Calculated properties

1. BaGaSbO (space group No. 31): r²SCAN volume per atom 26.2 Å^3/atom
2. HfBeZn (space group P-6m2): r²SCAN volume per atom 14.8 Å^3/atom
3. MgCl$_{2}$ (space group No. 162): r²SCAN volume per atom 21.2 Å^3/atom [experimental value: MgCl2 (P-3m1): volume 22.68 Å³/atom (diffraction)]
4. CaPbSn (space group No. 160): r²SCAN volume per atom 32.7 Å^3/atom
5. CsRb$_{2}$K$_{2}$F$_{5}$ (space group No. 71): r2SCAN+rVV10 volume per atom 21.4 Å^3/atom
6. LiLu$_{2}$S$_{3}$ (space group No. 71): r²SCAN volume per atom 19.1 Å^3/atom
7. Zr$_{6}$RuPbSe (space group No. 174): GGA-PBEsol volume per atom 20.5 Å^3/atom
8. ScNbTe$_{2}$ (space group No. 194), ISPIN = 1: r2SCAN+rVV10 volume per atom 22.7 Å^3/atom
9. Pd$_{2}$HgP$_{2}$S$_{2}$ (space group No. 14): r2SCAN+rVV10 volume per atom 20.8 Å^3/atom
10. demicheleite-(Cl) (BiSCl) (space group No. 62): optB88-vdW volume per atom 26.2 Å^3/atom [experimental value: volume 25.79 Å³/atom (diffraction)]
11. CaAgSb (space group No. 62): r²SCAN volume per atom 25.0 Å^3/atom [experimental value: volume 24.75 Å³/atom (diffraction)]
12. Ruddlesden-Popper Ba2SnO4 (space group I4/mmm): r²SCAN volume per atom 16.4 Å^3/atom [experimental value: volume 16.17 Å³/atom (diffraction)]
13. Cs2TeO4 (space group P4122): r²SCAN volume per atom 21.7 Å^3/atom
14. BaIr$_{2}$B$_{2}$ (space group No. 70): r²SCAN volume per atom 16.1 Å^3/atom
15. orthorhombic CsCaI3 (space group Pnma): r2SCAN+rVV10 volume per atom 44.6 Å^3/atom
16. ZrNb$_{7}$ (space group No. 166): r²SCAN volume per atom 18.6 Å^3/atom